First-principles data

PBEsol run on Zr(SO4)2 (space group P-3m1) finished: volume = 14 Å³/atom; vs measured: Zr(SO4)2 (Pnma): volume 11.60 Å³/atom (diffraction)
HSE06 run on cubic Nb2Hg2O6Se (space group Fd-3m, no. 227) finished: theoretical least direct gap = 3.57 eV, theoretical band gap with spin-orbit coupling = 3.14 eV